DFT results

PBEsol predicts that SrAu₂O₄ [No. 88] has a mean atomic volume of 14 Å³ per atom. Experimentally, it has a volume of 13.88 Å³/atom (diffraction). r²SCAN+rVV10 predicts that In₂ScAlN₄ [No. 8] (-2% [100] uniaxial strain) has a mean atomic volume of 14 Å³ per atom. MACE-MPA-0 (machine-learned potential) predicts that MgGeO₃ [No. 12] (-2% isotropic strain within the (001) plane) has a mean atomic volume of 11 Å³ per atom. When unstrained MgGeO3 (C2/c) is measured, the volume is 10.88 Å³/atom (293 K, diffraction). PBEsol predicts that TaNbN [No. 156] (-0.5% [0001] uniaxial strain) has a mean atomic volume of 13 Å³ per atom. PBEsol predicts that GeSi₅C₂ [No. 160] has a mean atomic volume of 14 Å³ per atom. MACE-MPA-0 (machine-learned potential) gives ZrTaPdZn [No. 99] a mean atomic volume of 17 Å³ per atom. LDA gives cubic PbTiO₃ [No. 221] a mean atomic volume of 12 Å³ per atom. As measured, PbTiO3 (P4mm) has a volume of 12.66 Å³/atom (90 K, diffraction). PBEsol predicts that CrFeCo3Cu3 [P-4m2] has a mean atomic volume of 11 Å³ per atom. SevenNet-l3i5 (machine-learned potential) predicts that In₄PAs₃ [No. 8] has a mean atomic volume of 29 Å³ per atom. PBE+D3(BJ) predicts that Au₃In₄Sn [No. 99] has a mean atomic volume of 22 Å³ per atom. PET-OMAD-S (machine-learned potential) predicts that GeSiO₄ [No. 14] (+0.5% [100] uniaxial strain) has a mean atomic volume of 9 Å³ per atom. MACE-MPA-0 (machine-learned potential) gives In₂GaAlO₆ [No. 187] (-2.25% isotropic strain within the (0001) plane) a mean atomic volume of 11 Å³ per atom. LDA gives wurtzite BN (-3% [0001] uniaxial strain) a mean atomic volume of 6 Å³ per atom. As measured, unstrained BN (F-43m) has a volume of 5.91 Å³/atom (diffraction). PBEsol gives Ni₂In₃ [No. 164] (+1.5% isotropic strain within the (11-20) plane) a mean atomic volume of 18 Å³ per atom. In experiments on unstrained Ni2In3 (P-3m1), the volume is 17.65 Å³/atom (diffraction). LDA predicts that PbSi₂ [No. 139] has a mean atomic volume of 20 Å³ per atom. PET-OMat-S+D3(BJ) (machine-learned potential) predicts that β-GaS [P63/mmc] (+1.6% biaxial strain in the (0001) plane) has a mean atomic volume of 22 Å³ per atom. Experimentally, unstrained GaS (P63/mmc) has a volume of 21.57 Å³/atom (diffraction).